Calculated properties

lead tungsten oxide-III, temperature: 300, mass of: Pb, mass: 40.0
functional: Boltzmann equation in r²SCAN, with Pb's mass set to 40
wave-like tunneling fraction of the lattice thermal conductivity at room temperature from the Boltzmann transport equation in r2SCAN with the mass of one element altered: 56.35 %
Γ_4ph/Γ_total of heat-carrying phonons at room temperature (r2SCAN, BTE, mass of one element changed): 17.5 %
phonon MFP at 50% κL accumulation at room temperature from the r2SCAN BTE with the atomic mass of one element modified: 4.1 nm
κL along a at room temperature (BTE, r2SCAN, one element's mass modified): 0.82 W/m·K
κL along b at room temperature (r2SCAN, phonon BTE, modified mass for one element): 1.21 W/m·K
lattice thermal conductivity along the c axis at room temperature (BTE, r2SCAN, one element's mass modified): 1.03 W/m·K

triclinic KP3 (space group P1, no. 1)
functional: HSE
calculated smallest valence-to-conduction band separation at the same k-point: 2.69 eV

(01-12) trigonal Si19As4 surface (space group P3m1, no. 156)
functional: r²SCAN
surface energy per unit area: 1.26 J m-2

cubic Mg3ZnO4 (space group Pm-3m, no. 221)
functional: r²SCAN+rVV10
bulk modulus: 177 GPa

(1 0 0) tetragonal KTaSi2O7 surface (space group P4bm, no. 100)
functional: r²SCAN
surface energy per unit area: 1.40 J m-2

cubic double perovskite barium magnesium tungstate
functional: DD-RSH-CAM with spin-orbit coupling
calculated band gap: 5.51 eV

trigonal GaAl2C (space group P3m1, no. 156)
functional: r²SCAN
crystal density: 4.05 g/cm3
cohesive energy: 4.47 eV/atom
density of states at the Fermi energy: 0.138 per eV per atom

BeTe (space group F-43m)
functional: full matrix elements in PBEsol, on HSE06's bands
full-matrix-element hole mobility: 520 cm² V⁻¹ s⁻¹

NbW3 (space group R-3m)
functional: r²SCAN
shear modulus of elasticity: 123 GPa
Young's modulus: 321 GPa

simple cubic barium bismuth oxide
functional: r²SCAN+rVV10
shear modulus of elasticity: 66 GPa
Young's modulus: 170 GPa

orthorhombic Sc2S3 (discandium trisulfide) (space group Immm, no. 71)
functional: r²SCAN
heat of formation: -2.18 eV/atom
observed: Sc2S3 (Fddd): formation enthalpy -1171.5 kJ/mol (298 K)

Ni2In-type caesium platinide
functional: optB86b-vdW
magnetic moment: 0.00 μB per atom

Th11Fe12C18 (space group I-43m), (100) surface
functional: r²SCAN
surface energy per unit area: 1.51 J m-2

tetragonal Cu2BeSiSe4 (space group I-4, no. 82)
functional: r²SCAN
V/N: 19.6 Å³/atom

(0001) rhombohedral Ag3Au3Nb2Te8 surface (space group R3m, no. 160)
functional: r²SCAN+rVV10
remark: may be polar
surface energy per unit area: 0.57 J m-2

monoclinic Mg2IrTcO6 (space group Pc, no. 7), u: 4.0, double counting: following, bands: r2scan, kelvin: 600
functional: r²SCAN+DMFT at 600 K with U = 4 eV, paramagnetic, with an assumed rate for phonons
remark: with mostly assumed scattering
electrical resistivity ρ of the paramagnetic phase at 600 K from DMFT: 317 micro-ohm cm
paramagnetic-state thermoelectric power at 600 K from dynamical mean-field theory: 31 μV/K

tetragonal BaCd2Zn4 (space group I4/mmm, no. 139)
functional: r²SCAN
heat of formation: -0.13 eV/atom

triclinic Sb4O4BrF3 (space group P-1, no. 2)
functional: r²SCAN+rVV10
V/N: 17.9 Å³/atom

tetragonal CaErSe2 (space group P4/mmm, no. 123)
functional: r²SCAN
bulk modulus: 72 GPa

K2SnNb3O9 (space group P3m1)
functional: r²SCAN
shear modulus of elasticity: 91 GPa
Young's modulus: 231 GPa

wolframite-type gallium orthotantalate
functional: HSE
calculated band gap: 5.17 eV
observed: band gap 4.61 eV (powder, diffuse reflectance)

tetragonal MgGeWO6 (space group P4_2nm, no. 102)
functional: r²SCAN+U
V/N: 10.3 Å³/atom

rock-salt CdS (space group Fm-3m), (100) surface
functional: r²SCAN
IP: 5.45 eV
observed: CdS (P63mc): ionisation energy 7.21 eV

tetragonal Be3SiP2Se2 (space group P-4m2, no. 115), temperature: 600, grain: 20
functional: Boltzmann equation in r²SCAN
average κL at 600 K (BTE, r2SCAN): 29.53 W/m·K
r2SCAN BTE phonon thermal conductivity κph in the direction of poorest heat conduction at 600 K: 18.29 W/m·K
lattice thermal conductivity anisotropy ratio κ_max/κ_min at 600 K (BTE, r2SCAN): 1.92
⟨Γ/ω⟩ (phonon BTE, r2SCAN, 600 K): 0.67 %
off-diagonal share of the lattice thermal conductivity at 600 K from r2SCAN Boltzmann transport: 0.47 %
orientationally averaged lattice thermal conductivity κ_lat for 20 nm grains at 600 K from the Boltzmann transport equation with r2SCAN: 7.86 W/m·K